Computed values

Sr$_3$Hg$_3$Bi$_4$ (space group No. 220) by r²SCAN+rVV10 → theoretical smallest direct band-gap energy E$_g$,dir 0.33 eV
CaS$_2$O$_6$ (space group No. 166) by HSE06 → theoretical smallest direct band-gap energy E$_g$,dir 7.29 eV, mass density 2.11 g/cc, decomposition energy ΔE$_d$ (compound minus competing phases) 44 meV/atom
RbAg$_2$SbS$_4$ (space group No. 121) by HSE06 → theoretical smallest direct band-gap energy E$_g$,dir 2.35 eV
NaTl$_2$ScF$_6$ (space group No. 225) by HSE06 → theoretical smallest direct band-gap energy E$_g$,dir 5.72 eV
Li$_4$Cr$_3$O$_8$ (space group No. 5) by r²SCAN+U → theoretical smallest direct band-gap energy E$_g$,dir 0.34 eV
LaFeO4 (space group Cmc21) by PBE → theoretical smallest direct band-gap energy E$_g$,dir 0.31 eV
Ba$_2$RuH$_6$ (space group No. 225) by HSE06 → theoretical smallest direct band-gap energy E$_g$,dir 3.45 eV, mass density 4.93 g/cc
CsInBr$_2$ (space group No. 26) by HSE06 → theoretical smallest direct band-gap energy E$_g$,dir 3.44 eV
Ba$_4$La$_2$SiTe$_5$ (space group No. 164) by HSE06 → theoretical smallest direct band-gap energy E$_g$,dir 0.75 eV
Ba$_2$LaO$_2$(AsO$_4$) (space group No. 38) by HSE06 → theoretical smallest direct band-gap energy E$_g$,dir 4.44 eV, mass density 5.60 g/cc, decomposition energy ΔE$_d$ (compound minus competing phases) 111 meV/atom
bismuth orthophosphate (space group No. 121) by r2SCAN → theoretical smallest direct band-gap energy E$_g$,dir 4.27 eV
K$_2$NaCrF$_6$ (space group No. 123) by r²SCAN+U → theoretical smallest direct band-gap energy E$_g$,dir 2.99 eV
BaCdO$_2$ (space group No. 62) by PBE → theoretical smallest direct band-gap energy E$_g$,dir 1.09 eV
NaLuTiO4 (space group P4/nmm) by HSE06 → theoretical smallest direct band-gap energy E$_g$,dir 4.03 eV, mass density 6.06 g/cc, decomposition energy ΔE$_d$ (compound minus competing phases) 65 meV/atom
sodium metaborate (space group No. 167) by HSE06 → theoretical smallest direct band-gap energy E$_g$,dir 5.91 eV, mass density 2.48 g/cc [lab value: density 2.464 g/cm³ (hexagonal)]
TaSbO$_4$ (space group No. 63) by PBE → theoretical smallest direct band-gap energy E$_g$,dir 2.58 eV [lab value: TaSbO4 (Pna21): band gap 3.7 eV (powder, diffuse reflectance)]